Simulation summary

* intermetallic Ca8Hg6AlCd (Cmmm): vdW-DF-C09 calculated bandgap 0.00 eV
* tungsten molybdenum oxide W3MoO12 (Pmm2), at a pressure of 12 GPa: r2SCAN average volume per atom 13.2 Å^3/atom
* oxygen (C2/m), at a pressure of 4.5 GPa: r²SCAN+D3(BJ) cell parameter a 7.820 Å, b-axis length 5.642 Å, c 3.885 Å, crystallographic density D_x 2.731 g cm⁻³, avg. NN distance r_NN 1.219 Å, minimum first-shell coordination distance d_min of O 1.219 Å [lab value: O (solid) at ambient pressure: density = 1.568 g/cm³ (0 K)]
* LaScAl2O6 (Imm2): PBEsol crystallographic density D_x 5.429 g cm⁻³, avg. NN distance r_NN 1.958 Å, cell parameter a 5.291 Å, b-axis length 7.399 Å, c 5.216 Å, mean distance between the scandium site and the 5 closest atoms 2.161 Å
* magnesium manganese silicide MgMnSi (P4/nmm): r2SCAN bulk modulus B 76 GPa
* Re3Se2Te4 (P3m1): r²SCAN+D3(BJ) formation enthalpy 0.10 eV/atom
* Ru6Al4CuNi (P3m1), on the lattice of Ru6Co4CuNi: HSE06 calculated bandgap 0.00 eV
* platinum tin antimonide Pt3SnSb2 (Cmcm): HSE06 formation enthalpy -0.60 eV/atom
* MoMnCo6 (P-6m2): MACE-MPA-0 (machine-learned potential) (remark: without LO-TO splitting) highest optical phonon frequency at Γ 236 cm⁻¹
* yttrium indium manganese oxide YInMn2O7 (Imma): GW (G0W0@HSE06) calculated bandgap 3.24 eV
* Rb2NiF5 (P4/mmm), spins alternating (100) planes: r2SCAN largest local spin magnetic moment μ_spin 0.933 Bohr magnetons, relative energy E_rel (FM-initialized state taken as zero) -0.12 meV per Ni atom
* MnPt2Al4 (R-3m): SOGGA average volume per atom 14.7 Å^3/atom
* TlAlW2O8 (P-3m1): r2SCAN median photon energy of the optical transitions 8.104 eV
* C8H14O4 (P1), at 1.5 GPa: SOGGA11 calculated E_g^dir 5.138 eV
* intermetallic CoAgNi6 (P2/m): SevenNet-l3i5 (machine-learned potential) formation enthalpy 0.17 eV/atom
* cesium scandium sulfide CsScS2 (R-3m): PBEsol formation enthalpy -1.75 eV/atom
* aluminum gold phosphide AlAu5P (P4/mmm): PET-OMat-S (machine-learned potential) c44 13.23 GPa, VRH Poisson's ratio 0.448, polycrystalline P-wave velocity 3.075 km/s, transverse acoustic velocity v_T in polycrystalline form 0.945 km/s, θ_D from the mean sound velocity 122.4 K
* C6H12N4O8Si (P-1): rVV10 lowest zone-centre optic mode frequency (negative when imaginary) 32.06 cm⁻¹
* hcp tin: LDA DOS near E_F (about ±0.2 eV) 0.500 states/eV per atom, mean magnitude of the group velocity on the Fermi surface 12.59 10⁵ m/s
* Ni12Ag3Sn (P4/mmm): MACE-MPA-0 (machine-learned potential) average volume per atom 12.7 Å^3/atom
* Zr3HfSe2Te6 (P2/m), -2.4% biaxial strain in the (010) plane: r²SCAN+rVV10 distance from tellurium to the furthest atom in its first coordination sphere 2.924 Å, relative change in the (010) interplanar spacing 0.842 %
* ZrVN2 (P3m1), +2% biaxial strain in the (0001) plane: LDA DOS near E_F (about ±0.4 eV) 0.631 states/eV per atom
* strontium lanthanum indium telluride Sr2LaInTe4 (P2/m): r2SCAN (remark: doubtful: the gap is so narrow that the bands may be inverted) CBM effective mass 0.46 mₑ
* indium gallium antimonide In2GaSb3 (C2/m), Immm ordering: r2SCAN crystallographic density D_x 6.888 g cm⁻³, avg. NN distance r_NN 2.943 Å
* intermetallic Ti6W5Ru (Immm): MGGAC DOS near E_F (about ±0.4 eV) 1.233 states/eV per atom
* TaRh (R-3m): r2SCAN DOS near E_F (about ±0.2 eV) 1.198 states/eV per atom, mean magnitude of the group velocity on the Fermi surface 4.564 10⁵ m/s, ΔE relative to Pmma 295.1 meV atom⁻¹
* Ag2ZnGeSe3Te (Ama2): WC DOS near E_F (about ±0.4 eV) 0.382 states/eV per atom
* vanadium indium nitride V7InN2 (P4/mmm): MACE-MPA-0 (machine-learned potential) modulus of rigidity (Hill average) 51.56 GPa, Young's modulus (Voigt–Reuss–Hill average) 142.4 GPa, c11 267.8 GPa, c12 165.2 GPa, c13 164.2 GPa, c33 270.4 GPa
* intermetallic Pd2CoIn (P4/mmm): PBEsol calculated bandgap 0.00 eV
* α-tellurium dioxide (P41212), biaxially strained by +3% in the (001) plane: PET-OMat-S (machine-learned potential) strain energy 5.112 meV atom⁻¹, average of the two in-plane principal stresses (tension taken as positive) 1.555 GPa
* vanadium monoselenide (P63/mmc): MACE-MPA-0 (machine-learned potential) (remark: not the ground state) average volume per atom 17.9 Å^3/atom [lab value: volume = 16.59 Å³/atom (diffraction)]
* zirconium platinum silicide Zr3Pt2Si4 (C2/m): r2SCAN DOS near E_F (about ±0.2 eV) 0.275 states/eV per atom